Simulation summary

PBEsol predicts that ZrBi (P2₁3) has a frequency of the lowest Γ-point optical mode (negative values denote imaginary frequencies) of 72.39 cm⁻¹.

r2SCAN predicts that Cu₃SF₈ (C222) has an enthalpy of formation of -1.35 eV/atom.

PET-OMat-S (machine-learned potential) predicts that B₆PAs₃Sb₂ (P3m1) has an enthalpy of formation of 0.14 eV/atom.

r2SCAN gives La₅ZnPb₃ (P6₃/mcm) ((0001) in-plane biaxial strain of -0.8%) a density of states within about 0.4 eV of the Fermi energy of 1.022 states/eV per atom, a strain energy per atom of 1.489 meV/atom and an avg. in-plane stress (+ = tension) of -0.914 GPa.

rVV10 predicts that C₃₀H₁₂S₄ (P1̄) (remark: doubtful) has a conduction-band effective mass of 2.08 m_0.

M06-HF predicts that AgGaOS (P21/c) has a calculated band gap of 7.26 eV.

PBEsol gives BaCa₃Rh₆Cu₂ (R3m) (uniaxial strain ε = -3.6% along [0001]) an atomic volume of 17.2 Å³ per atom.

PET-OMAD-S (machine-learned potential) gives TaVMoGa₄ (I4̄m2) a Hill-averaged shear modulus GH of 85.25 GPa, a VRH Young's modulus of 216.7 GPa, an elastic modulus C11 of 262.2 GPa, an elastic modulus C12 of 141.5 GPa, an elastic modulus C13 of 86.21 GPa and an elastic modulus C33 of 270.9 GPa.

LDA predicts that PbVS₃ (Cmc2₁) (AFM, alternating (100) planes) has a largest atomic spin magnetic moment of 0.767 μB.

r2SCAN predicts that In7P2AsSb4 (R3m) has an enthalpy of formation of -0.25 eV/atom.

B3LYP gives C₂H₆Zn (P2₁/c) (at 3 gigapascals) a calculated band gap of 5.94 eV.

LDA gives PbO (P6₃mc) an atomic volume of 20.2 Å³ per atom. Measurements on PbO (P4/nmm) find a volume of 19.83 Å³/atom (295 K, diffraction).

PBEsol predicts that Sc₆MoO₁₂ (R3̄) has an atomic volume of 11.1 Å³ per atom.

r2SCAN gives Al₃As₂Sb (P31m) a theoretical density of 3.909 g cm⁻³, a mean NN distance of 2.491 Å, an a-axis length of 7.137 Å, a lattice parameter c of 6.790 Å and an average Al-site bond length (4 nearest neighbors) of 2.534 Å.

vdW-DF-cx gives Tl₂PdF₃Br (Amm2) (+4.5% [001]/[100] shear strain) a strain energy per atom of 1.273 meV/atom and a shear stress of 0.422 GPa.

HSE06 gives LiCu₂InTiSe₄ (P4̄2m) a theoretical density of 4.345 g cm⁻³, a mean NN distance of 2.512 Å, an a-axis length of 5.941 Å, a lattice parameter c of 6.633 Å and an average Li-site bond length (4 nearest neighbors) of 2.741 Å.

PBEsol gives SiO₂ (I4/m) (remark: doubtful) a hole eff. mass (directional harmonic avg.) of 8.385 m_0.

HSE06 gives BaSrHfS4 (Cmmm) a calculated smallest direct gap of 1.518 eV.

RPA@r²SCAN predicts that ZrSn2S3Se3 (R3) has an enthalpy of formation of -0.83 eV/atom.

MS-PBEl predicts that VWS₃Se (P3m1) has a density of states within about 0.4 eV of the Fermi energy of 0.188 states/eV per atom, a spin polarization ratio near the Fermi energy of -41.95 % and a largest atomic spin magnetic moment of 0.998 μB.

PET-OMat-S (machine-learned potential) predicts that Sc₂TiZnN (P4/mmm) (remark: without LO-TO splitting) has a highest phonon wavenumber at q = 0 (without LO–TO splitting) of 555 cm⁻¹.

r²SCAN+D3(BJ) predicts that C₆H₂F₄O₂ (P2₁/c) ((010) in-plane biaxial strain of +2%) has a conduction-band effective mass of 0.62 m_0.

HISS predicts that Y₃CuSe₆ (P1̄) (remark: doubtful) has a calculated band gap of 0.43 eV.

HSE12 gives TiHf₂VO₈ (C222) ((100) in-plane biaxial strain of -1%) a net magnetization of 0.08 μB per atom.